With rVV10, we obtain for a sheet of Mn2NiO8 [P-3] (2 layers) an energy of cleavage of 0.33 J/m². With AM05, we obtain for trigonal ordered WAl0.5In0.5O4 [#164] a computed electronic band gap of 3.15 eV. With hybrid DFT (HSE06), we obtain for neutral C at an interstitial site in monoclinic Mg5Rh6Sn [#12] (36-atom cell, chemical potentials of the pure elements) (remark: doubtful: it includes the strain energy of another functional's geometry) a formation energy of 2.00 eV. Calculations on monoclinic ordered In0.25Al0.25Ga0.5P0.75Sb0.25 [#6] with GAM yield a ΔHf of -0.06 eV atom⁻¹. With hybrid DFT (HSE06), we obtain for Zn substituting for Ru in NbRu2Al [Fm-3m] (1 in 16) a substitutional energy of 2.43 eV. With SCAN+rVV10, we obtain for TiNb3CN3 [Pm-3m] an average DOS within approximately ±0.4 eV of the Fermi level of 0.449 states/eV per atom. Calculations on a neutral Zn vacancy (site 1 of 2) in Mg3Zn4O7 [Imm2] (28-atom cell, from the pure elements) with r2SCAN+D3(BJ)-ATM (remark: doubtful: it includes the strain energy of another functional's geometry) yield a formation energy of 6.49 eV. With DFT (r2SCAN), we obtain for the (010) surface of Sc3GaAlN5 [Imm2] (4.4 Å film) an ionisation energy of 4.04 eV. With DFT-PBEsol, we obtain for monoclinic Co3Cu5 [#10] a ΔHf of 0.14 eV atom⁻¹. Calculations on a neutral Ga vacancy (site 1 of 6) in a sheet of Ga6Se5S (36-atom cell) with hybrid DFT (HSE06) yield a computed maximum gap around the Fermi energy of 1.984 eV and a computed occupied-unoccupied gap of 0.000 eV. With HSE03, we obtain for the (001) tetragonal strontium selenate surface [#88] (9.1 Å thick) a computed Eg^dir of 5.510 eV. With DFT (r2SCAN), we obtain for a (110) film of Rh4Pt5 (about 12 Å thick ({100} on the underlying cubic axes), with Pd for the outermost Pt) an electron work function of 5.05 eV. Calculations on orthorhombic BaMgGe [#62] with DFT-PBEsol yield a V/N of 27.3 A^3/atom. Measurements on BaMgGe (P4/nmm) find a volume of 28.42 Å³/atom (diffraction). With PET-OMat-S (machine-learned potential), we obtain for a neutral W vacancy defect (next to 5 V and 9 W) in tetragonal V3W5 [#123] (V-rich environment, 32 atoms per supercell) a formation energy of 3.65 eV. With AM05, we obtain for monoclinic Zr3Pd3PtAs4 [#8] (remark: doubtful: it includes the strain energy of another functional's geometry) a ΔHf of -0.72 eV atom⁻¹. Calculations on the (11-20) hexagonal SrCuBi surface [#187] (13.6 Å thick) with PET-OMAD-S (machine-learned potential) yield a surface energy per unit area of 0.71 J/m². Calculations on the (010) surface of Cd4S3Te [Cm] (6.4 Å film) with DFT-PBEsol yield an ionisation energy of 5.83 eV. With DFT-PBEsol, we obtain for the (11-20) rhombohedral SrCaPtAl surface [#160] (12.9 Å thick) an average DOS within approximately ±0.2 eV of the Fermi level of 0.799 states/eV per atom. With DFT-PBEsol, we obtain for the (001) surface of RhPtPd4 [C2/m] (8.4 Å film) an average DOS within approximately ±0.2 eV of the Fermi level of 2.266 states/eV per atom. With DFT-PBEsol, we obtain for a neutral Li interstitial in CdZn3Sn2O8 [R-3m] (28-atom cell, from the pure elements) a formation energy of -0.72 eV. With rMS-RPBEl, we obtain for the (11-20) rhombohedral BaSrPtZn surface [#160] (6.7 Å thick) (remark: doubtful: it includes the strain energy of another functional's geometry) a surface energy per unit area of 0.54 J/m². With DFT (LDA), we obtain for P substituting for O (4-fold site) in La2MoO6 [I41/acd] (1 in 24) (remark: doubtful) a total spin moment per cell of 0.000 μ_B and a highest spin moment of any atom of 0.000 μ_B. Calculations on orthorhombic Ir3Rh3Pt2Al8 [#42] with hybrid DFT (HSE06) yield an average DOS within approximately ±0.4 eV of the Fermi level of 0.199 states/eV per atom and an excess enthalpy over a mechanical mixture of Pmmm Rh3PtAl4 and Pmmm Ir3PtAl4 of 1.015 meV/atom. With DFT (r2SCAN), we obtain for neutral N at an interstitial site in trigonal Ag5Cu4 [#164] (36-atom supercell) an average DOS within approximately ±0.4 eV of the Fermi level of 0.269 states/eV per atom. With PBEsol0, we obtain for Cs2OsO4 [I-42m] a V/N of 28.0 A^3/atom. With hybrid DFT (HSE06), we obtain for monoclinic Nb3CN2 [#4] an average DOS within approximately ±0.4 eV of the Fermi level of 0.270 states/eV per atom. With MS-B86bl, we obtain for Nb2Mn3Rh [P63/mmc] an average DOS within approximately ±0.4 eV of the Fermi level of 1.025 states/eV per atom. Calculations on a neutral Se vacancy defect (site 5 of 5) in triclinic ordered MoS0.25Se1.25Te0.5 [#1] (24-atom cell, chemical potentials of the pure elements) with optB86b-vdW (remark: doubtful: it includes the strain energy of another functional's geometry) yield a formation energy of 3.17 eV. With PET-OMat-S (machine-learned potential), we obtain for tetragonal CoNi2 [#141] a second-order elastic constant C44 of 134.7 GPa, a ν (Hill average) of 0.282, a polycrystalline P-wave velocity of 5.914 km s⁻¹, a transverse acoustic velocity vT in polycrystalline form of 3.258 km s⁻¹ and a ΘD (elastic) of 489.0 K. Calculations on a (111)-cut slab of tantalum dihydride (≈10 Å thick, H → N substitution at the outermost H sites) with vdW-DF3-opt2 yield an average DOS within approximately ±0.2 eV of the Fermi level of 0.443 states/eV per atom. Calculations on the (110) tetragonal Y5PtTe4 surface [#139] (8.9 Å thick) with DFT (r2SCAN) yield an electron work function of 3.09 eV. With DFT (r2SCAN), we obtain for a sheet of HfZrV2Se8 [C2/m] (2 layers) a net magnetic moment μ of 0.19 μB per atom.